Computed values

formula, space group, case, functional, remark, result, observed
NaMnCl₄ (40-3), "C2/c, #15", -, r2SCAN+rVV10, perhaps lowered by a distortion, surface formation energy 0.21 J/m², -
CaMg₂P₂, "P-3m1, #164", -, r2SCAN+rVV10, -, calculated band-gap energy 1.73 eV, -
TiTaB₃ (131), "Cmcm, #63", -, the study of adsorption in HSE06 (starting from r2SCAN's structures), -, E_ads of CO (HSE06) -2.021 eV, -
Ca4Bi2O, I4/mmm, interstitial Be, "r2SCAN+rVV10, against HSE06's band edges", -, "EC − ED 0.17 eV; min(ET − EV, EC − ET) for the deepest defect level 0.17 eV", -
Mo₈Ga₄₁, "R-3, #148", Liᵢ, r2SCAN, with one Ga atom pushed out of its site, voltage on addition of one Li atom 0.28 V; volume change on inserting one Li atom 18.1 Å3, -
La₄Sn₅Si₂ (10-1), "P2/m, #10", -, r2SCAN, -, work function φ 3.99 eV, -
Ag2ZnSiTe4, I-4, -, r2SCAN, -, theoretical density 5.70 g/cm3; formation energy with respect to competing phases -7 meV atom⁻¹; cohesive energy 2.85 eV atom⁻¹, -
Ca₃Pt₄Cd₈, "Fm-3m, #225", -, r2SCAN, -, volume per atom 20.7 Å³/atom, "volume 20.55 Å³/atom (293 K, diffraction)"
Al₇W₈TcO₃₂, "Cm, #8", -, r2SCAN+U, -, formation energy from the elements -2.56 eV atom⁻¹, -
BiCuO₂, "P2₁/m, #11", -, HSE06, -, calculated Eg^dir 2.17 eV; calculated electronic band gap Eg with SOC included 1.71 eV, -
Fe₃Ga₄Si (10-1), "P-1, #2", -, r2SCAN, -, surface formation energy 1.08 J/m², -
ZnMo₂Re₂S₈, "Imm2, #44", -, r2SCAN+rVV10, -, magnetic moment 0.00 μB per atom, -
UZr₂N₃, "P-3m1, #164", -, r2SCAN, -, shear modulus G 146 GPa; E-modulus 364 GPa, -
HfZr, "P4/mmm, #123", -, r2SCAN+rVV10, -, elongation of the Wulff shape 1.01; degree of flatness of the equilibrium particle shape 1; weighted surface energy γ̄ (Wulff shape) 1.92 J/m²; energy of formation of a 5 nm nanocrystal 0.419 eV atom⁻¹; Wulff shape sphericity Ψ 0.97; area fraction of {001} facets in the Wulff shape 12.9 %, -
orthorhombic terbium chromite, -, -, "HSE06 (on a learned potential's structures, which DFT didn't relax again where its forces were small, with any size correction from that potential's own relaxations, and in HSE06's lattice)", here with no correction for the supercell's size, "activation energy for oxygen migration by the vacancy mechanism along the most favourable path, calculated with HSE06 0.98 eV", -
Sc₃Mg₃Pd₂, "P4/mmm, #123", -, r2SCAN, -, weighted surface energy γ̄ (Wulff shape) 1.03 J/m²; fractional area of the dominant set of symmetry-equivalent faces on the Wulff polyhedron 41 %; degree of flatness of the equilibrium particle shape 1.33; elongation of the Wulff shape 1; Wulff shape sphericity Ψ 0.91; energy of formation of a 5 nm nanocrystal -0.299 eV atom⁻¹, -
LaPt2Zn4, P42/mnm, "neutral Zn vacancy, Zn-rich", r2SCAN, -, formation energy E_f 1.33 eV, -
Ti₂GaSb₃, "P-4m2, #115", -, r2SCAN, -, bulk modulus 98 GPa, -
TmLuOs (011), "Pnma, #62", -, r2SCAN, -, surface formation energy 1.35 J/m², -
DyBiSe₃, "R3m, #160", -, HSE06+D3, -, volume per atom 26.8 Å³/atom, -
MoMnAs2, P21/m, -, r2SCAN, -, shear modulus G 68 GPa; E-modulus 168 GPa, -
δ-chromium (221), -, no spin, r2SCAN, -, surface formation energy 3.88 J/m², "Cr (bcc, Im-3m): mean surface energy 2.2 J/m²"
K₂ZrTe₃, "P2₁/c, #14", -, r2SCAN+rVV10, -, volume per atom 35.7 Å³/atom, -
stannite-type Cu₂ZnSiTe₄ (102), -, slab: large, the study of adsorption in HSE06+D4 (starting from r2SCAN's structures), at this coverage, H adsorption energy (HSE06+D4) -0.55 eV, -
Lu₂AuHg (110), "Fm-3m, #225", -, the study of adsorption in BEEF-vdW (on RPBE's structures), -, σ_BEEF-vdW(ΔE_ads(H)) 0.09 eV; BEEF-vdW uncertainty in the adsorption energy of CO 0.20 eV; BEEF-vdW ensemble uncertainty in the adsorption energy difference between H and CO 0.14 eV, -
Sr₃Ir, "P-31m, #162", -, r2SCAN+rVV10, -, volume per atom 42.2 Å³/atom, -
MnCr₂Se₄, "C2/m, #12", -, r2SCAN, -, calculated band-gap energy 0.78 eV, -
La₂SiAs, "Cmcm, #63", -, r2SCAN, -, elongation of the Wulff shape 1.08; degree of flatness of the equilibrium particle shape 1.006; fractional area of the dominant set of symmetry-equivalent faces on the Wulff polyhedron 69 %; weighted surface energy γ̄ (Wulff shape) 0.70 J/m²; energy of formation of a 5 nm nanocrystal -1.112 eV atom⁻¹, -
Y₂HfO₅ (011), "Cmcm, #63", -, r2SCAN, -, surface formation energy 1.13 J/m², -
Sr-åkermanite (Sr2MgSi2O7), P-421m, -, r2SCAN, -, shear modulus G 48 GPa; E-modulus 123 GPa, -
MgBeSn₂P₄ (100), "I-4, #82", -, r2SCAN+rVV10, -, surface formation energy 1.07 J/m², -
RuSb₃O₇, "C2, #5", -, HSE06, -, calculated Eg^dir 0.85 eV; calculated electronic band gap Eg with SOC included 0.61 eV, -